Calculated properties

crystal, space group, case, method, remark, result, experiment
AuBr, -, "Te_Br defect in a sheet, 12.5% Te doping", AM05, "doubtful: the moment doesn't fit the electron count, so bands are partly filled on this k-mesh", total spin moment ms of the cell 0.714 μ_B; maximum site-projected spin moment 0.369 μ_B, -
PtCu2, P21/m, "(010) facet, film 6.7 angstroms in thickness", PBEsol, -, work function φ 4.7 eV, -
GaAl2N2As, P21, -, PBE, -, lowest q = 0 optical phonon frequency ν_opt (minus sign if imaginary) 114.7 cm-1; mean high-frequency relative permittivity 7.991, -
CsRbCd2Br6, Fm-3m, -, AM05, -, atomic volume 34 Å3/atom, -
GaAl4As3Sb2, R3m, "(11-20) facet, film 8.3 angstroms in thickness", LDA, doubtful: it includes the strain energy of another functional's geometry, surface energy 0.7 J m⁻², -
ordered Zr0.5Ti0.5O2, I-4m2, -, PBEsol, -, formation energy -3.3 eV per atom, "ZrTiO4 (alloy, Pbcn): formation enthalpy -2024 kJ/mol (298 K, oxide-melt solution calorimetry)"
Fe2CoPd, P4/mmm, "(110) surface, 5.7 Å film", revPBE, -, electronic DOS in a window of about ±0.2 eV centered on the Fermi energy 0.651 states/eV per atom; maximum site-projected spin moment 3.035 μ_B, -
NbMoAs2, P21/m, "(010) surface, 3.5 Å film", LDA, -, work function φ 5.0 eV, -
Ga2NAs, P3m1, "(11-20) facet, film 3.6 angstroms in thickness", PW91, -, EA 3.2 eV, -
GaAlP2, R3m, "(11-20) surface, 7.7 Å film", HSE06@PBE, -, EA 4.0 eV, -
beta-Si3N4, P63/m, "(0001) surface, 5.9 Å film", PBE+D3(BJ), doubtful: it includes the strain energy of another functional's geometry, surface energy 2.9 J m⁻², Si3N4 (phase not stated): mean surface energy 1.8 J/m² (clean powder)
alpha-Ti, P63/mmc, "(0001) surface, 15.8 Å film", LDA, -, electronic DOS in a window of about ±0.2 eV centered on the Fermi energy 1.343 states/eV per atom, -
SnGeSSe, P21/m, "two-dimensional crystal, 1-layer slab", rev-vdW-DF2, -, formation energy -0.4 eV per atom, -
graphite (C), P63/mmc, "two-dimensional crystal, 4L", HSE06, "doubtful: the step to a band edge, which was taken from another method's bands, may not hold here", calculated energy gap 0.0 eV, "C (P63/mmc): band gap 0.0 eV (film, 1 layer, electrical transport in field-effect transistors)"
Na4ZnCdS4, I222, -, r2SCAN, -, formation energy -1.1 eV per atom, -
NbPdSi, Pnma, -, PBE, doubtful: it includes the strain energy of another functional's geometry, formation energy -0.7 eV per atom, -